Q: What does DFT (PBE) give for Ga3NAs2 (I-4m2, tetragonal)?
A: The calculated VBM–CBM gap is 0.0 eV.

Q: What does HSE06@PBE give for Ga2SeS (P63mc, hexagonal)?
A: The calculated VBM–CBM gap is 2.1 eV.

Task: estimate the r2SCAN meta-GGA result for orthorhombic zinc silicon nitride.
Answer: calculated VBM–CBM gap 3.9 eV

Q: What does HSE06 hybrid DFT give for GeSi3 (P3m1, trigonal)?
A: The calculated VBM–CBM gap is 1.0 eV.

Q: What does HSE06@PBE give for a freestanding sheet of Mo2S3Se (uniaxial Δa/a_0 = +1.5%, with a the shortest lattice vector)?
A: The calculated VBM–CBM gap is 2.0 eV.

Task: estimate the PBE0@PBE result for Al8Te2Se3S3 (Cm, monoclinic) (-0.75% biaxial strain parallel to (100)).
Answer: calculated VBM–CBM gap 2.5 eV

Q: What does PBE0@PBE give for SnZrBa2O6 (I4/m, tetragonal) (keeping the Sr2ZrSnO6 lattice)?
A: The calculated VBM–CBM gap is 7.3 eV.
When unstrained BaZr0.5Sn0.5O3 (alloy, Pm-3m) is measured, the band gap is 4.2 eV (UV-vis diffuse reflectance at room temperature).

Q: What does GLLB-SC give for orthorhombic silicon diselenide (Ibam, orthorhombic) (+1.5% biaxial strain parallel to (100))?
A: The calculated VBM–CBM gap is 3.3 eV.
When unstrained SiSe2 (phase not stated) is measured, the band gap is 2.4 eV.

Task: estimate the PBE0 result for cubic perovskite yttrium orthoaluminate.
Answer: calculated VBM–CBM gap 5.2 eV

Q: What does mBJ give for ZnMgO2 (R-3m, rhombohedral) (-0.8% uniaxial deformation along [1-100])?
A: The calculated VBM–CBM gap is 4.5 eV.
When Mg0.5Zn0.5O (alloy) is measured, the band gap is 4.5 eV (film).

Q: What does TPSS give for Sn2InCuAg4 (Pm, monoclinic) (-1% biaxial strain parallel to (010))?
A: The calculated VBM–CBM gap is 0.0 eV.

Task: estimate the HSE06@PBE result for InGaAlP3 (P3m1) (+1.2% shear strain between [1-100] and [0001]).
Answer: calculated VBM–CBM gap 1.7 eV

Task: estimate the DFT (PBEsol) result for lead zirconium oxide (Amm2, orthorhombic).
Answer: calculated VBM–CBM gap 2.6 eV

Q: What does DFT-LDA give for In2Sb2SeTe5 (Cm, monoclinic) (keeping the Bi2Sb2SeTe5 lattice)?
A: The calculated VBM–CBM gap is 0.0 eV.

Task: estimate the LAK result for Sn2Co2Ni (P3m1, trigonal).
Answer: calculated VBM–CBM gap 0.0 eV

Q: What does BLYP give for lead scandium niobate (Amm2, orthorhombic)?
A: The calculated VBM–CBM gap is 2.7 eV.
In experiments on Pb2ScNbO6 (alloy, Pm-3m), the band gap is 3.2 eV (optical absorption edge).

Task: estimate the PBE0@PBE result for WMoSeTe3 (P3m1) (+2.4% biaxial strain in the (0001) plane).
Answer: calculated VBM–CBM gap 1.4 eV

Q: What does AM05 give for Be12Pt (I4/mmm) (+1.5% uniaxial strain along [001])?
A: The calculated VBM–CBM gap is 0.0 eV.

Task: estimate the DFT (PBE) result for Cu3Ru2 (R-3m, rhombohedral).
Answer: calculated VBM–CBM gap 0.0 eV

Task: estimate the HSE06@PBE result for Ta2Ba2O7 (Imma, orthorhombic).
Answer: calculated VBM–CBM gap 4.8 eV

Task: estimate the GW (G₀W₀@PBE) result for yttrium trifluoride (Fm-3m, cubic) (keeping the BiF3 lattice).
Answer: calculated VBM–CBM gap 8.4 eV

Task: estimate the DFT-LDA result for Cs2SnGeBr6 (P4/m) (+2.4% biaxial strain in the (100) plane).
Answer: calculated VBM–CBM gap 0.3 eV
When unstrained Cs2SnGeBr6 (alloy, Pm-3m) is measured, the band gap is 1.9 eV (diffuse reflectance).

Q: What does B3LYP give for Pb4SSeTe2 (R3m, rhombohedral)?
A: The calculated VBM–CBM gap is 1.5 eV.

Q: What does r2SCAN meta-GGA give for IrSTe (Cm, monoclinic)?
A: The calculated VBM–CBM gap is 0.0 eV.

Q: What does HSE06@PBE give for HfBaO2S (P4/mmm, tetragonal)?
A: The calculated VBM–CBM gap is 3.6 eV.

Q: What does optB88-vdW give for aluminium phosphide (Fm-3m, cubic) (keeping the AlAs lattice)?
A: The calculated VBM–CBM gap is 0.0 eV.
As measured, unstrained AlP (zincblende, F-43m) has a band gap of 2.4 eV (indirect).

Task: estimate the DFT (PBEsol) result for Pb4SnSi (P3m1, trigonal).
Answer: calculated VBM–CBM gap 0.0 eV

Q: What does HSE06@PBE give for ZnSnS2 (R3m, rhombohedral)?
A: The calculated VBM–CBM gap is 1.5 eV.

Task: estimate the HSE06 hybrid DFT result for Sn2GeSiO8 (I-4, tetragonal) (+1.5% biaxial strain parallel to (100)).
Answer: calculated VBM–CBM gap 3.2 eV

Task: estimate the r2SCAN meta-GGA result for gallium orthophosphate (I-4, tetragonal) (+3.6% uniaxial deformation along [110]).
Answer: calculated VBM–CBM gap 5.5 eV
In experiments on unstrained GaPO4 (P3121), the band gap is 7.1 eV.

Task: estimate the rev-vdW-DF2 result for MgSnS2 (P4mm, tetragonal).
Answer: calculated VBM–CBM gap 0.6 eV

Task: estimate the PBEsol+D3(BJ) result for ZnCuO2 (P-4m2, tetragonal) (+3% biaxial strain parallel to (001)).
Answer: calculated VBM–CBM gap 0.0 eV